DFT results

## PtIr2Cu3 intermetallic (P-6m2)
MACE-MPA-0 (machine-learned potential) results
bulk modulus: 217 GPa

## silver indium telluride (AgInTe2) (I-42m)
DFT (PBEsol) results
bulk modulus: 17 GPa
experimental value: AgInTe2 (I-42d): bulk modulus 34.01 GPa (powder)

## Hf2ZrPbSe8 (P3m1)
rVV10 results
bulk modulus: 34 GPa

## HfZr2Ga3Al6 intermetallic (Fmmm)
DFT (PBEsol) results
bulk modulus: 112 GPa

## HfTiMnPd intermetallic (P4mm)
MACE-MPA-0 (machine-learned potential) results
bulk modulus: 118 GPa

## CaHfV2O8 (I-4m2)
PET-MAD-S 1.6 (machine-learned potential) results
bulk modulus: 150 GPa

## CaSc2Pd3 (P4/mmm)
SevenNet-l3i5 (machine-learned potential) results
bulk modulus: 83 GPa

## MgScIrCu intermetallic (F-43m)
DFT (PBEsol) results
bulk modulus: 125 GPa

## Zr3CN2 (P-62m)
PET-OMAD-S (machine-learned potential) results
bulk modulus: 210 GPa

## scandium indium hafnium selenide (Sc3In3HfSe8) (R-3m)
PET-OMAD-S+D3(BJ) (machine-learned potential) results
bulk modulus: 41 GPa

## MgCu2GeSeTe3 (Cm)
PET-MAD-S 1.6+D3(BJ) (machine-learned potential) results
bulk modulus: 54 GPa

## TiSnS2Se2 (Imm2)
DFT (PBEsol) results
bulk modulus: 36 GPa

## MnFeCo2Ni8 intermetallic (Fmm2)
MACE-MPA-0 (machine-learned potential) results
bulk modulus: 194 GPa

## tantalum tungsten indium carbide (TaWInC) (P-6m2)
hybrid DFT (HSE06) results
bulk modulus: 192 GPa

## zirconium vanadium tin germanide (Zr4V4SnGe3) (I4mm)
DFT (PBEsol) results
bulk modulus: 153 GPa

## Cs3FI2 (P-3m1)
SevenNet-0 (machine-learned potential) results
remark: doubtful: it relaxed to a cell whose proportions differ from the given one's by over 8%
bulk modulus: 14 GPa